{"formula": "PtBa₂O₂", "sg": "I4/mmm", "xc": "HSE06", "theoretical direct band gap [eV]": 1.57, "ρ [g/cm^3]": 8.24, "energy above the lowest-energy combination of other phases [meV/atom]": 12}
{"formula": "Ba2SiTe4", "sg": "P21/m", "xc": "HSE06", "theoretical direct band gap [eV]": 1.83}
{"formula": "Li₅O₄B", "sg": "P1", "xc": "HSE06", "theoretical direct band gap [eV]": 6.15}
{"formula": "BiCuOS (bismuth copper oxysulfide)", "sg": "P4/nmm", "xc": "HSE06", "theoretical direct band gap [eV]": 1.58, "ρ [g/cm^3]": 8.31, "energy above the lowest-energy combination of other phases [meV/atom]": -39, "observed": "band gap = 1.07 eV (approximate)"}
{"formula": "AuLiO₂", "sg": "C2/m", "xc": "HSE06", "theoretical direct band gap [eV]": 3.36}
{"formula": "Ag2ZnGeTe4", "sg": "I-4", "xc": "HSE06", "theoretical direct band gap [eV]": 0.90}
{"formula": "vacancy-ordered double perovskite rubidium hexaiodoplatinate", "xc": "HSEsol", "theoretical direct band gap [eV]": 1.14, "ρ [g/cm^3]": 5.34, "energy above the lowest-energy combination of other phases [meV/atom]": -46, "observed": "band gap = 1.33 eV (powder)"}
{"formula": "Er₄Sr₃O₉", "sg": "R3", "xc": "HSE06", "remark": "4f levels left out", "theoretical direct band gap [eV]": 5.19}
{"formula": "HfCl2", "sg": "Pnma", "xc": "HSE06", "theoretical direct band gap [eV]": 1.31}
{"formula": "NbHf₂YO₈", "sg": "C2", "xc": "HSE06", "theoretical direct band gap [eV]": 5.30}
{"formula": "ZnCa₄O₅", "sg": "P3m1", "xc": "HSE06", "theoretical direct band gap [eV]": 3.28, "ρ [g/cm^3]": 3.72, "energy above the lowest-energy combination of other phases [meV/atom]": 66}
{"formula": "AgTlS", "sg": "C2/m", "xc": "HSE06", "theoretical direct band gap [eV]": 1.46}
{"formula": "CaGdAlO₄ (CALGO)", "sg": "I4mm", "xc": "HSE06", "theoretical direct band gap [eV]": 4.98, "observed": "CaGdAlO4 (I4/mmm): band gap = 4.5 eV (single crystal)"}
{"formula": "KBPO4F", "sg": "Cc", "xc": "HSE06", "theoretical direct band gap [eV]": 8.24}
{"formula": "ZnCuKTe₂", "sg": "I4̄m2", "xc": "HSE06", "theoretical direct band gap [eV]": 1.94}
{"formula": "TaNSe", "sg": "Pmmn", "xc": "r2SCAN", "theoretical direct band gap [eV]": 0.32}